Calculated properties

crystal & space group & system & method & remark & result & measured \\
\hline
trigonal PtSe6SnTi & #156 & (0001) biaxial strain, ε∥ = +3.6%, ε⊥ = 0 & rev-vdW-DF2 & - & near-Fermi-level density of states (DOS, window half-width ≈ 0.2 eV) 0.308 states/eV per atom; strain-induced change in total energy 27.59 meV/atom; mean in-plane stress (negative in compression) 4.761 GPa & - \\
CoBiTe & Pmn21 & - & HSE & - & formation enthalpy -0.07 eV atom⁻¹ & - \\
antifluorite Li2S & Fm-3m & - & GGA-PBEsol & - & polycrystalline Poisson's ratio ν (Hill average) 0.184; longitudinal acoustic velocity (polycrystalline average) 7.177 km s⁻¹; transverse sound velocity vt of the polycrystalline aggregate 4.464 km s⁻¹; elastic-constant Debye temperature TD 593.0 K & - \\
rhombohedral NiO3Pb & #148 & - & r²SCAN & - & formation enthalpy -1.06 eV atom⁻¹ & - \\
cubic niobium & #227 & - & HSE & - & near-Fermi-level density of states (DOS, window half-width ≈ 0.2 eV) 0.646 states/eV per atom & - \\
zinc-blende GeSi & - & strained +3.6% in shear between [001] and [110] & HSE & - & calculated smallest direct gap 2.283 eV; strain-induced change in total energy 6.695 meV/atom; shearing stress (τ) 2.797 GPa & - \\
rhombohedral Cl6CsLaNa2 & #146 & - & PET-OMat-S (machine-learned potential) & - & bulk modulus B0 13 GPa & - \\
orthorhombic AlIn2N4Sc & #38 & - & PBE0 & - & calculated smallest direct gap 3.035 eV & - \\
rhombohedral CoO2Pt & #166 & (10-10) biaxial strain, ε∥ = +3%, ε⊥ = 0 & r²SCAN & - & avg. NN distance rNN 1.954 Å; shortest Co–neighbor distance in the first coordination shell 1.919 Å; distance from Co to its farthest first-shell neighbor 1.937 Å & - \\
tetragonal As2Ga4PSb & #82 & - & AM05 & - & formation enthalpy -0.27 eV atom⁻¹ & - \\
La2CuBiS5 & Ima2 & - & GGA-PBEsol & - & calculated smallest direct gap 1.351 eV & - \\
tetragonal Ba2O6ScTa & #123 & - & r2SCAN+D3(BJ)-ATM & - & calculated smallest direct gap 3.425 eV & Ba2O6ScTa (Fm-3m): band gap 4.66 eV (powder, diffuse reflectance) \\
Zr4AlSiN2 & P-6m2 & - & rev-vdW-DF2 & - & near-Fermi-level density of states (DOS, window half-width ≈ 0.2 eV) 0.405 states/eV per atom & - \\
trigonal HfN4NbV2 & #156 & - & r²SCAN & - & ρ 9.056 g/cm^3; avg. NN distance rNN 2.128 Å; lattice parameter a 2.917 Å; c-axis length 10.68 Å; mean bond length between the V site and its 6 nearest neighbours 2.101 Å & - \\
orthorhombic Cd2HgMgTe4 & #38 & - & GGA-PBEsol & - & cell volume per atom 34.0 Å3/atom & - \\
In3Ga2AlAs6 & C222 & - & PET-OMAD-S (machine-learned potential) & - & formation enthalpy -0.26 eV atom⁻¹ & - \\
LiRhPdZn & F-43m & - & r2SCAN+rVV10 & - & formation enthalpy -0.37 eV atom⁻¹ & - \\
monoclinic magnesium metastannate & #11 & uniaxial strain ε = -2.4% along [010] & r²SCAN & - & lowest zone-centre optic mode frequency (negative when imaginary) 94.24 cm⁻¹ & - \\
tetragonal strontium aluminum niobate & #123 & - & GGA-PBEsol & - & formation enthalpy -3.09 eV atom⁻¹ & - \\
monoclinic Ca2MgSe3 & #9 & - & r2SCAN+rVV10 & doubtful: it includes the strain energy of another functional's geometry & energy of mixing ΔE_mix (reference states: MgSe and CaSe, both in space group F-43m) 17.04 meV/atom & - \\
tetragonal In4SSn2Te & #82 & - & OFR2 & - & cell volume per atom 33.0 Å3/atom & - \\
rhombohedral BrIPb & #166 & +1% equibiaxial strain in (0001) & HSE06+D3 & - & lattice parameter a 4.585 Å; c-axis length 40.52 Å; ρ 5.593 g/cm^3; avg. NN distance rNN 3.154 Å; shortest I–neighbor distance in the first coordination shell 3.236 Å; distance from I to its farthest first-shell neighbor 3.236 Å & - \\
Ba3Fe2PbSe9 & P-3m1 & - & r²SCAN & - & cell volume per atom 28.5 Å3/atom & - \\
hexagonal AgInZr & #194 & - & DFT-LDA & - & formation enthalpy -0.28 eV atom⁻¹ & - \\
cubic AuCu4Zr & #216 & +0.8% equibiaxial strain in (111) & r²SCAN & - & lattice parameter a 6.942 Å; ρ 10.77 g/cm^3; avg. NN distance rNN 2.577 Å; shortest Cu–neighbor distance in the first coordination shell 2.436 Å; distance from Cu to its farthest first-shell neighbor 2.473 Å; relative change in the (111) interplanar spacing -0.625 % & - \\
tetragonal CsLi2RbS2 & #99 & - & r²SCAN & - & cell volume per atom 24.9 Å3/atom & - \\
monoclinic C4MoTi2V & #10 & - & PET-MAD-S 1.6 (machine-learned potential) & - & lowest zone-centre optic mode frequency (negative when imaginary) 93.94 cm⁻¹ & - \\
La2HfZrN2O4 & C2 & - & GGA-PBEsol & - & longitudinal acoustic velocity (polycrystalline average) 6.269 km s⁻¹; transverse sound velocity vt of the polycrystalline aggregate 3.451 km s⁻¹; elastic-constant Debye temperature TD 477.6 K & - \\
Ruddlesden-Popper Ba2O4Zr & - & P = 6 GPa & SOGGA & - & static relative permittivity 35.6 & - \\
anti-ThCr2Si2-type BiEr2O2 & - & - & HSEsol & - & near-Fermi-level density of states (DOS, window half-width ≈ 0.2 eV) 0.094 states/eV per atom; near-EF spin polarization 0.02 %; largest local magnetic moment (spin contribution) 2.963 Bohr magnetons & - \\
monoclinic CdO8Sn3Zn & #8 & - & MACE-MPA-0 (machine-learned potential) & - & cell volume per atom 13.6 Å3/atom & - \\
trigonal Cl6GeRbSc & #149 & -0.75% equibiaxial strain in (10-10) & HSE & without LO-TO splitting & maximum zone-center phonon frequency (no LO-TO splitting) 305 cm⁻¹ & - \\